DFT results

LiCd2GaSe4 (I-4)
functional: GGA-PBEsol
mean atomic volume: 25.3 A^3/atom

CaCl2 (Fm-3m, cubic)
functional: GGA-PBEsol
mean atomic volume: 24.3 A^3/atom
experiment: CaCl2 (Pnnm): volume 28.09 Å³/atom (diffraction)